Cs3As (R-3) was studied in r2SCAN+rVV10, where its density equals 2.11 g/cm³, its energy above competing phases equals 146 meV/atom, its cohesive energy equals 1.67 eV/atom and its states at Fermi level equals 0.26 per eV per atom.

Ba2TiO4 (P21/c) was studied in r2SCANh, where its net moment equals 0.00 μB/atom.

Cs2HgS2 (I4/mmm) was studied in DFT (PBE), where its net moment equals 0.00 μB/atom.

Within r2SCAN meta-GGA, Ca2Zn2TiN4 (R-3m) is found to have an energy of formation of -0.95 eV/atom.

ErPtSn (P-62m) was studied in DFT (PBE) (remark: 4f moments left out), where its net moment equals 0.00 μB/atom.

NaCl-type SrPo was studied in HSEsol, where its volume equals 38.8 Å³/atom. Measurements on it find a volume of 39.23 Å³/atom (diffraction).

Within r2SCAN meta-GGA, CsPdF6 (R-3) is found to have a volume of 17.0 Å³/atom.

Within r2SCAN meta-GGA, ScMgGa (P-62m) is found to have a density of 3.87 g/cm³, an energy above competing phases of 1 meV/atom, a cohesive energy of 3.33 eV/atom and a states at Fermi level of 0.15 per eV per atom.